Computed values

| Formula | Space group | System | measured | Method | Remark | Calculated lowest direct band-gap energy E_dir [eV] |
|---|---|---|---|---|---|---|
| ordered Sn₀.₂₅Si₀.₇₅C | P4̄3m | -3.6% axial strain in the [111] direction | - | LDA | - | 1.641 |
| Al₃In₃PAs₅ | Cm | -1.5% axial strain in the [001] direction | - | HSE06@PBE | - | 1.482 |
| lead zirconate (PbZrO₃) | P4mm | at the lattice parameters of PbTiO₃ | - | GGA-PBE | - | 2.492 |
| SnSiGe2 | Cm | +1% biaxial strain in the (001) plane | - | PBE0 | - | 1.354 |
| Ga2CS | R3m | +2% uniaxial strain along [0001] | - | HSE06@PBE | - | 2.014 |
| ordered Sn₀.₅Ge₀.₅Te | Pmn2₁ | (010) in-plane biaxial strain of -0.75% | - | GGA-PBE | doubtful: the gap is so narrow that the bands may be crossed or inverted | 0.422 |
| ordered In₀.₂Ga₀.₄Al₀.₄As | I4̄m2 | (001) in-plane biaxial strain of +1% | - | revPBE | - | 0.310 |
| ordered In₀.₅Ga₀.₅S | P6̄m2 | -2.25% axial strain in the [11̄00] direction | - | HSE06@PBE | - | 1.961 |
| LaAsTe | Pnma | +3.6% biaxial strain in (001), no Poisson relaxation | - | r²SCAN | doubtful: the gap is so narrow that the bands may be crossed or inverted | 0.118 |
| lanthanum metaborate (LaB₃O₆) | C2 | - | - | GGA-PBEsol | - | 4.900 |
| ordered Sn₀.₅GeSi₁.₅N₄ | Pm | - | - | HSE06@PBE | - | 3.807 |
| In3GaP4 | P-4m2 | +1.6% biaxial strain in the (001) plane, other dimensions held | In0.75Ga0.25P (P63mc): band gap = 1.6 eV (nanostructure, 10 K, photoluminescence assigned to band-to-band emission) | r2SCAN+D3(BJ) | - | 0.826 |
| pyrite-type ruthenium diselenide | - | - | - | GW (G₀W₀@PBE) | doubtful: the gap is so narrow that the bands may be crossed or inverted | 0.305 |
| indium monosulfide (InS) | - | isolated sheet | - | WC | - | 1.720 |
| rhombohedral BiAlO3 | R3c | -2.25% biaxial strain in the (0001) plane, other dimensions held | - | LDA | - | 2.681 |
| gallium nitride (GaN) | P6₃/mmc | - | GaN (hexagonal, P63mc): band gap = 3.4 eV | GLLB-SC | - | 2.999 |
| MgCd₂Te₃ | I4̄m2 | - | - | HSE06@PBE | - | 1.970 |
| lanthanum lutetium oxide (LaLuO₃) | P3m1 | at the lattice parameters of LaScO₃ | LaLuO3 (Pnma): optical gap = 5.6 eV (at an unstated temperature, on a single crystal) | GGA-PBE | - | 4.391 |
| TiZrHfSe₆ | - | isolated sheet | - | HSE06 | - | 1.395 |
| ordered W₀.₅Mo₀.₅O₃ | P4mm | -1.5% biaxial strain in (001), no Poisson relaxation | - | PBEsol0 | - | 1.892 |
| Na2BiSbO6 | R3 | - | - | GW (G₀W₀@PBE) | - | 3.402 |
| Al₂InAs₂Sb | Imm2 | -2% axial strain in the [001] direction | - | HSE06 | - | 1.150 |
| Al₃P₂As | P3m1 | -3.6% axial strain along [0001] at fixed cross-section | - | GW (G₀W₀@LDA) | - | 2.830 |
| MgZnO2 | P3m1 | +2.4% biaxial strain in the (0001) plane | MgZnO2 (alloy, P63mc): band gap = 4.5 eV (film) | HSE06@PBE | - | 3.422 |